DFT results

ordered W$_{0.375}$Mo$_{0.625}$N in Pm by r2SCAN meta-GGA => density of electronic states g(E) within roughly 0.4 eV on either side of the Fermi level 0.371 states/eV per atom
L12 Pd$_{3}$Fe in Pm-3m, Cr dopant on a Fe site (Cr$_{\mathrm{Fe}}$), 1 in every 8 substituted by LDA (VWN) => density of electronic states g(E) within roughly 0.4 eV on either side of the Fermi level 1.103 states/eV per atom, DOS spin polarization near E$_{F}$ -30.74 %, total magnetization of the cell 33.2 μ_B, highest spin moment of any atom 3.322 μ_B
Sn2S2SeTe in P3m1, In substituting for Sn (next to 3 S and 3 Se), 1 in 8 by PBEsol+D3(BJ) => density of electronic states g(E) within roughly 0.4 eV on either side of the Fermi level 0.285 states/eV per atom
CaZn$_{2}$Pd$_{3}$ in P6/mmm by DFT (PBE) => density of electronic states g(E) within roughly 0.4 eV on either side of the Fermi level 0.345 states/eV per atom
Li$_{15}$Si$_{4}$ in I-43d, neutral Li-site vacancy (V$_{\mathrm{Li}}$) (13-fold site), 38 atoms per supercell by DFT (PBE) (remark: doubtful) => density of electronic states g(E) within roughly 0.4 eV on either side of the Fermi level 0.296 states/eV per atom
TaNbC in P3m1, neutral C-site vacancy (V$_{\mathrm{C}}$), 27 atoms per supercell by DFT (PBEsol) => density of electronic states g(E) within roughly 0.4 eV on either side of the Fermi level 0.495 states/eV per atom
RuPt2 in Immm, neutral Ru vacancy, 27-atom cell by DFT (PBE) => density of electronic states g(E) within roughly 0.4 eV on either side of the Fermi level 1.337 states/eV per atom
CaBe$_{2}$Ge$_{2}$ in P4/nmm by DFT-LDA => density of electronic states g(E) within roughly 0.4 eV on either side of the Fermi level 0.140 states/eV per atom
FeB in Cmcm by r2SCAN meta-GGA => density of electronic states g(E) within roughly 0.4 eV on either side of the Fermi level 0.530 states/eV per atom, DOS spin polarization near E$_{F}$ -45.68 %, highest spin moment of any atom 1.866 μ_B [expt.: FeB (Pnma): ordered moment = 1.1 μB (for Fe, 4 K, magnetisation)]
Zr$_{3}$CN in R3c by r2SCAN meta-GGA => density of electronic states g(E) within roughly 0.4 eV on either side of the Fermi level 0.579 states/eV per atom
MoReSe$_{2}$S$_{2}$, 2D form by DFT (PBEsol) => density of electronic states g(E) within roughly 0.4 eV on either side of the Fermi level 0.393 states/eV per atom, enthalpy of mixing from the two-dimensional end members MoReS$_{4}$ and MoReSe$_{4}$ of the same structure type -2.696 meV atom⁻¹
inverse perovskite Sc$_{3}$AlC by DFT (PBEsol) => density of electronic states g(E) within roughly 0.4 eV on either side of the Fermi level 0.373 states/eV per atom
ZrWGa$_{6}$ in C2/m, Ge dopant on a Ga site (Ge$_{\mathrm{Ga}}$) (next to 8 Ga, 3 W and 1 Zr), Ge doping level: 5.56% by DFT (PBE) => density of electronic states g(E) within roughly 0.4 eV on either side of the Fermi level 0.348 states/eV per atom
L10 iron platinum, neutral Fe antisite on the Pt site (Fe$_{\mathrm{Pt}}$), 32 atoms per supercell by DFT (PBEsol) => density of electronic states g(E) within roughly 0.4 eV on either side of the Fermi level 0.834 states/eV per atom, DOS spin polarization near E$_{F}$ -36.62 %, total magnetization of the cell 53.85 μ_B, highest spin moment of any atom 2.867 μ_B
Si2CGe in Cm, neutral Si vacancy (site 1 of 6), 36-atom cell by DFT (PBEsol) => density of electronic states g(E) within roughly 0.4 eV on either side of the Fermi level 0.146 states/eV per atom
C14 TaFe$_{2}$ by RPBE (remark: doubtful) => density of electronic states g(E) within roughly 0.4 eV on either side of the Fermi level 1.208 states/eV per atom, DOS spin polarization near E$_{F}$ 1.45 %, highest spin moment of any atom 0.962 μ_B
C54 titanium disilicide by DFT (PBEsol) => density of electronic states g(E) within roughly 0.4 eV on either side of the Fermi level 0.366 states/eV per atom
nickel disilicide in I4/mcm, neutral C in an interstitial position (C$_{\mathrm{i}}$), biaxial ε$_{∥}$ = +0.8% on (001), 24 atoms/cell by DFT (PBE) => density of electronic states g(E) within roughly 0.4 eV on either side of the Fermi level 0.311 states/eV per atom
diiridium phosphide in Fm-3m, As dopant on a P site (As$_{\mathrm{P}}$), 1 in every 8 substituted by RPBE => density of electronic states g(E) within roughly 0.4 eV on either side of the Fermi level 0.341 states/eV per atom
hexagonal PtPb, (11-20)-oriented surface, 6.5 Å thick by DFT (PBEsol) => density of electronic states g(E) within roughly 0.4 eV on either side of the Fermi level 0.518 states/eV per atom
HfScW$_{2}$Mo$_{2}$ in Imm2 by optB88-vdW => density of electronic states g(E) within roughly 0.4 eV on either side of the Fermi level 0.802 states/eV per atom
MnFe$_{2}$Ni$_{5}$ in Cmmm, Al dopant on a Fe site (Al$_{\mathrm{Fe}}$) (site 1 of 2), Al doping level: 12.5% by DFT (PBEsol) => density of electronic states g(E) within roughly 0.4 eV on either side of the Fermi level 0.994 states/eV per atom, DOS spin polarization near E$_{F}$ -19.31 %, total magnetization of the cell 40.75 μ_B, highest spin moment of any atom 2.833 μ_B
gold by DFT (PBE) => density of electronic states g(E) within roughly 0.4 eV on either side of the Fermi level 0.312 states/eV per atom, isotropic shear modulus μ (Hill approximation) 18.60 GPa, aggregate Young's modulus Y (VRH) 53.44 GPa, elastic modulus C$_{11}$ 155.0 GPa, elastic modulus C$_{12}$ 133.0 GPa, elastic modulus C$_{44}$ 26.44 GPa [expt.: shear modulus = 27 GPa (approximate value), Young's modulus = 78 GPa (293 K), C11 = 192.44 GPa (single crystal, 296.5 K), C12 = 162 GPa (cubic, single crystal, 298 K, adiabatic), C44 = 42 GPa (fcc, 298 K)]
Hf$_{4}$CN$_{3}$ in Pm-3m, Zr dopant on a Hf site (Zr$_{\mathrm{Hf}}$) (next to 2 C and 4 N), 1 in every 16 substituted by DFT (PBEsol) => density of electronic states g(E) within roughly 0.4 eV on either side of the Fermi level 0.277 states/eV per atom
CeMg2Si2-type BaPd$_{2}$As$_{2}$, K dopant on a Ba site (K$_{\mathrm{Ba}}$), K doping level: 16.7% by r2SCAN meta-GGA => density of electronic states g(E) within roughly 0.4 eV on either side of the Fermi level 0.536 states/eV per atom
HfTiGe2Si2 in F222, Sc substituting for Hf, 12.5% Sc by r2SCAN meta-GGA => density of electronic states g(E) within roughly 0.4 eV on either side of the Fermi level 0.327 states/eV per atom
ordered Al$_{0.5}$Ga$_{0.5}$Sb in C222 by DFT (PBEsol) => density of electronic states g(E) within roughly 0.4 eV on either side of the Fermi level 0.375 states/eV per atom
AuAg$_{9}$In$_{2}$ in P4/mmm, Cd dopant on an In site (Cd$_{\mathrm{In}}$), 1 in every 4 substituted by r2SCAN meta-GGA (remark: doubtful) => density of electronic states g(E) within roughly 0.4 eV on either side of the Fermi level 0.261 states/eV per atom
hafnium(III) nitride in P6$_{3}$/mmc, neutral Hf-site vacancy (V$_{\mathrm{Hf}}$), 36 atoms per supercell by r2SCAN meta-GGA (remark: doubtful: the average over energy may be far from the value at the Fermi level itself, and can even change the other way) => density of electronic states g(E) within roughly 0.4 eV on either side of the Fermi level 0.229 states/eV per atom
dhcp cobalt metal, substitutional Fe impurity (Fe$_{\mathrm{Co}}$) (site 2 of 2), Fe doping level: 6.25% by DFT (PBE) => density of electronic states g(E) within roughly 0.4 eV on either side of the Fermi level 1.034 states/eV per atom, DOS spin polarization near E$_{F}$ -59.23 %, total magnetization of the cell 26.55 μ_B, highest spin moment of any atom 2.558 μ_B
FePdSi$_{4}$ in R-3m, neutral Fe-site vacancy (V$_{\mathrm{Fe}}$), 24 atoms per supercell by DFT (PBEsol) => density of electronic states g(E) within roughly 0.4 eV on either side of the Fermi level 0.417 states/eV per atom
rocksalt aluminium arsenide, Se dopant on an As site (Se$_{\mathrm{As}}$), 1 in every 27 substituted by vdW-DF-cx (remark: doubtful) => density of electronic states g(E) within roughly 0.4 eV on either side of the Fermi level 0.311 states/eV per atom